Calculated properties

DFT-PBEsol run on Ti4Ag3 [I4/mmm], (110) surface, 10.2 Å film finished: electronic DOS in a window of about ±0.2 eV centered on the Fermi energy = 1.214 states/eV per atom
PET-MAD-S 1.6 (machine-learned potential) run on HfTi3C2As2 [P3m1], (11-20) surface, 4.8 Å film finished: surface energy per unit area = 2.43 J/m²
DFT-PBEsol run on Na3VF6 [P21/c] finished: maximum spin magnetic moment on a single atom = 1.602 μ_B
r2SCAN+D3(BJ)+SOC run on AgCuAu2Sn2 (010) [Cmme], 13.3 Å slab finished: electronic DOS in a window of about ±0.2 eV centered on the Fermi energy = 0.382 states/eV per atom
DFT-r2SCAN run on Hf3CN2 [P-1], neutral antisite nitrogen on the carbon sublattice, 24 atoms per supercell finished: average displacement of first-nearest-neighbor atoms away from the defect site = 0.020 angstrom, maximum atomic displacement in the host lattice = 0.025 angstrom
rVV10 run on Hf4ZrS9Se [P3m1], neutral antisite sulfur on the hafnium sublattice (site 2 of 4), 45-site supercell, all Δμ = 0 relative to the elemental phases finished: energy of formation = 5.11 eV
DFT-PBEsol run on LaTl5Te4 [C2/m] finished: atomic volume = 35.6 Å³/atom
HSE12s run on TiSe2 [P63/mmc] finished: calculated band gap = 0.00 eV [experiment: TiSe2 (P-3m1): band gap = 0.07 eV]
DFT-r2SCAN run on MgPd2 [Pnma], (001) surface, 8.1 Å film finished: calculated band gap = 0.00 eV
DFT-r2SCAN run on BaSn5Te6 [C2/m] finished: m_h* (harmonic average over directions) = 0.105 m0
DFT-HSE06 run on TiMoSe4, arsenic substituting for selenium (next to 1 Mo and 2 Ti) in a sheet, 4.17% As substitution finished: electronic DOS in a window of about ±0.4 eV centered on the Fermi energy = 0.187 states/eV per atom
DFT-HSE06 run on Sr2Pd4P3Sb [P-4m2], neutral native antimony interstitial, 30 atoms per supercell finished: electronic DOS in a window of about ±0.4 eV centered on the Fermi energy = 0.286 states/eV per atom
rMS-RPBEl run on PtNi4 (110) [I4/m], 4.0 Å slab finished: total magnetic moment per atom = 0.72 μ_B/atom
DFT-r2SCAN run on Hf5TiN5 [C2/m], neutral nitrogen vacancy (site 2 of 3), 33-site supercell, all Δμ = 0 relative to the elemental phases (remark: doubtful) finished: energy of formation = 3.58 eV
DFT-PBEsol run on chalcopyrite CuInSe2 finished: K_0 = 63 GPa [experiment: bulk modulus = 75 GPa]
DFT-PBEsol run on ZrTa2WC4 [R3m], (11-20) surface, 6.3 Å film finished: electronic DOS in a window of about ±0.2 eV centered on the Fermi energy = 0.429 states/eV per atom